- Rb3LaI6 (No. 12): r2SCAN calculated direct band gap 3.670 eV
- Mg3BN3 (No. 123), (001)-plane biaxial strain: -1%: LDA calculated direct band gap 0.481 eV
- BaMgZrSe4 (P4/nbm), +2.4% biaxial strain in the (001) plane, other dimensions held: HSE06 calculated direct band gap 3.486 eV, strain-induced change in total energy 5.852 meV atom⁻¹, average in-plane stress (tensile positive) 1.131 GPa
- Ag2HgGeS3Te (Cm), +3% biaxial strain in the (001) plane: r²SCAN0 (remark: doubtful) calculated direct band gap 1.692 eV
- ZnAl2Se4 (No. 121): HISS calculated direct band gap 3.616 eV [expt.: ZnAl2Se4 (I-4): band gap = 3.52 eV (at 13 K, by optical spectroscopy, on a single crystal)]
- Ca2Nb2O7 (No. 12): sX-LDA calculated direct band gap 5.617 eV
- As4S3O (No. 1), (001)-plane biaxial strain: -3%: PBEsol calculated direct band gap 0.799 eV
- NaLiSeO4 (No. 82): HSE06 calculated direct band gap 6.394 eV